Q: What does r2SCAN give for monoclinic Si2N2O (space group Cc)?
A: The highest zone-center phonon frequency of the computed cell is 1011 cm⁻¹.

Task: estimate the PBEsol result for BaSr2SnO (space group P4/mmm).
Answer: single-crystal elastic constant C44 30.86 GPa, polycrystalline Poisson's ratio ν (Hill average) 0.207, longitudinal wave velocity of the polycrystalline aggregate 4.135 km/s, shear sound speed (polycrystalline) 2.514 km/s and Debye temperature from elastic constants 271.8 K

Task: estimate the OFR2 result for trigonal Y2PdAl6 (space group P-3m1).
Answer: E_form -0.57 eV per atom

Task: estimate the BLYP result for rhombohedral Y2Al2Se (space group R-3m) (keeping the Y2Ga2Se lattice).
Answer: electronic density of states near the Fermi level (within about 0.2 eV) 0.312 states/eV per atom

Task: estimate the r2SCAN+rVV10 result for trigonal Ti2Mo2Se5Te3 (space group P3m1) ((0001)-plane biaxial strain: +3%).
Answer: electronic density of states near the Fermi level (within about 0.4 eV) 0.333 states/eV per atom, strain energy per atom 20.34 meV per atom and average of the two in-plane principal stresses (tension taken as positive) 4.542 GPa

Task: estimate the r2SCAN result for stannite Cu2HgSnSe4 (space group I-42m).
Answer: E_form -0.33 eV per atom

Q: What does TM give for tetragonal W3As4 (space group I4/mmm)?
A: The E_form is 0.06 eV per atom.

Task: estimate the r2SCAN result for BaAuSn2Ge (space group I4mm).
Answer: E_form -0.52 eV per atom

Q: What does r2SCAN+rVV10 give for trigonal NbMo2Se2Te4 (space group P3m1) (under 3 GPa)?
A: The lattice parameter a is 3.471 Å, the c lattice constant is 20.30 Å, the theoretical density is 7.475 g/cm3, the mean nearest-neighbor separation is 2.663 Å, the d_min(Mo–first shell) is 2.694 Å and the distance from Mo to its farthest first-shell neighbor is 2.704 Å.

Experimentally, ZnS (4-layer polytype, P63mc) at ambient pressure has a volume of 19.81 Å³/atom (diffraction).
Task: estimate the Stillinger-Weber (force field) result for 4H-ZnS (space group P63mc) (under 7.5 GPa).
Answer: cell volume per atom 18.6 Å³ per atom

Q: What does HISS give for tetragonal In2AlGaTe4 (space group I-42m)?
A: The computed minimum direct band gap is 0.380 eV.

Task: estimate the r2SCAN result for HfCu3S4 (space group P-43m).
Answer: computed band gap 0.00 eV